Calculated properties

rhombohedral PbTh in R3̄m, #166 by DFT-PBEsol -> bulk modulus 69 GPa
rocksalt CNb in Fm3̄m, #225 by DFT (LDA) (remark: doubtful) -> bulk modulus 334 GPa [observed: bulk modulus = 311 GPa (NaCl type)]
trigonal Te in P3₁21, #152 by optB88-vdW -> bulk modulus 25 GPa [observed: bulk modulus = 23 GPa (298 K, isothermal)]
α-AlF₃ by DFT (r2SCAN) -> bulk modulus 48 GPa [observed: bulk modulus = 53.06 GPa (powder, 295 K, diamond-anvil X-ray diffraction)]
BaSnHf2O6 in P4/mmm by MACE-MPA-0 (machine-learned potential) -> bulk modulus 167 GPa
rhombohedral F₄SnSr in R3̄m, #166 by SevenNet-l3i5 (machine-learned potential) -> bulk modulus 68 GPa
cubic Co₃NiTi₄ in Im3̄m, #229 by PET-OMat-S (machine-learned potential) -> bulk modulus 151 GPa
trigonal Cu₂GaInO₄ in P3̄m1, #164 by DFT-PBE -> bulk modulus 130 GPa
tetragonal Hf₂LaNaO₆ in P4/mmm, #123 by MACE-MPA-0 (machine-learned potential) -> bulk modulus 173 GPa
tetragonal Al₃As₇Ga₂In₂ in I4̄m2, #119 by PET-OMAD-S (machine-learned potential) -> bulk modulus 62 GPa
rhombohedral As₂Ni₂SrTi in R3m, #160 by PET-OMat-S (machine-learned potential) -> bulk modulus 82 GPa
cubic AlSiTa₆ in Pm3̄, #200 by SevenNet-l3i5 (machine-learned potential) -> bulk modulus 176 GPa
monoclinic PtSe₂Zn in C2/m, #12 by PET-MAD-S 1.6 (machine-learned potential) -> bulk modulus 54 GPa
orthorhombic Si₄TaTiW₂ in Pmm2, #25 by SevenNet-l3i5 (machine-learned potential) -> bulk modulus 160 GPa
Zn2STe in R3m by PET-OMat-S (machine-learned potential) -> bulk modulus 51 GPa
orthorhombic FeMnNi₄Pt₂ in Pmm2, #25 by PET-OMat-S (machine-learned potential) -> bulk modulus 180 GPa